PBEsol run on Ag2B2Te2SSe (space group C2) (remark: doubtful) finished: average high-frequency dielectric constant = 10.91, static refractive index n(0) averaged over directions = 3.302
r2SCAN run on CaGa2Se4 (space group I422) finished: minimum optical phonon frequency ω_min at the Γ point (imaginary modes negative) = 59.36 cm⁻¹, average high-frequency dielectric constant = 6.286, static refractive index n(0) averaged over directions = 2.507, extraordinary minus ordinary refractive index = 0.333
r2SCAN run on ScVO4 (space group P2/c), P = 3 GPa (remark: without LO-TO splitting) finished: highest-frequency Γ mode without LO–TO splitting = 874 cm⁻¹ [observed: ScVO4 (I41/a) at ambient pressure: highest zone-centre phonon 826.1 cm⁻¹ (powder, Raman)]
HSE06 run on Sr2Al4Te5Se3 (space group P1) (remark: doubtful: it includes the strain energy of another functional's geometry) finished: enthalpy of mixing ΔH_mix from the P4/nbm end members SrAl2Te4 and SrAl2Se4 = 17.66 meV/atom
rSCAN run on Zr3VO (space group Pm-3m) (remark: doubtful: it includes the strain energy of another functional's geometry) finished: heat of formation = -1.06 eV atom⁻¹
rVV10 run on TiTe3 (space group P2_1/m), P = 2 GPa finished: volume = 27.0 Å³/atom
r²SCAN+rVV10 run on SiC (space group P-6m2), -1% uniaxial strain parallel to [11-20] finished: ΔE vs. the undeformed cell = 2.187 meV/atom, uniaxial stress (tension positive) = -4.992 GPa
rSCAN run on LuNbAl4 (space group F-43m) finished: computed band gap = 0.00 eV
TM run on In2Al2N3As (space group Pmm2) finished: computed band gap = 0.00 eV
PET-OMAD-S (machine-learned potential) run on Al2CO (space group I-42d), -2% uniaxial strain parallel to [100] finished: lattice thermal conductivity (κxx + κyy + κzz)/3 at 300 K = 40.87 W/m·K, phonon thermal conductivity κph in the plane normal to c at 300 K = 39.37 W/m·K, lattice thermal conductivity κL along c at 300 K = 43.87 W/m·K, orientation-averaged phonon thermal conductivity at 300 K for isotopically pure material = 40.94 W/m·K
PBEsol run on TaNi2 (space group P6/mmm) finished: heat of formation = -0.19 eV atom⁻¹
AM05 run on ZrAuCu4 (space group F-43m), +1.6% isotropic strain within the (111) plane finished: volume = 13.8 Å³/atom
HISS run on CaCe2ZrO6 (space group R-3) finished: highest spin moment of any atom = 0.933 μB
HSE12 run on FeCo (space group Amm2) (remark: doubtful: it relaxed to a cell whose proportions differ from the given one's by over 8%) finished: magnetization M = 2.66 μB per atom [observed: FeCo (ordered CsCl type, Pm-3m): saturation moment per atom 2.5 μB (298 K, atomically ordered, approximate value)]
PET-OMAD-S (machine-learned potential) run on La2BiAs (space group R-3m) finished: minimum optical phonon frequency ω_min at the Γ point (imaginary modes negative) = 71.69 cm⁻¹
HISS+SOC run on SrW2O6 (space group C2/m), -1.5% biaxial strain in the (001) plane (remark: without LO-TO splitting) finished: highest-frequency Γ mode without LO–TO splitting = 830 cm⁻¹
vdW-DF run on SrPbFeNbO6 (space group F-43m) (remark: not the ground state) finished: electronic density of states near the Fermi level (within about 0.2 eV) = 0.131 states/eV per atom, near-EF spin polarization = 18.07 %, highest spin moment of any atom = 3.999 μB
SevenNet-l3i5+D3(BJ) (machine-learned potential) run on MgGeN2 (space group Cm) finished: bulk modulus = 152 GPa
PBEsol+DMFT run on ZrRuCo2C (space group P4/mmm) finished: largest local d moment surviving at long times in the paramagnet = 0.178 μB, max. instantaneous d moment = 1.495 μB, mass enhancement m*/m = 1.395
RS-DDH run on normal spinel MgAl2O4 finished: computed lowest direct bandgap = 8.801 eV
r2SCAN run on V2TiSiC4 (space group P3m1) finished: D_calc = 4.072 g/cm³, average distance from each atom to its closest neighbor = 1.912 Å, lattice parameter a = 3.178 Å, unit-cell parameter c = 10.53 Å, ⟨d⟩ from the V site to its 4 NNs = 1.944 Å
PBEsol run on TiAuB (space group Cmcm) finished: minimum optical phonon frequency ω_min at the Γ point (imaginary modes negative) = 107.3 cm⁻¹
r²SCAN+rVV10 run on Ta2Si (space group I4/mcm), +3% biaxial strain in the (001) plane finished: electronic density of states near the Fermi level (within about 0.2 eV) = 0.478 states/eV per atom
vdW-DF-cx run on WMoGeSi3 (space group P4/mmm) finished: electronic density of states near the Fermi level (within about 0.4 eV) = 0.143 states/eV per atom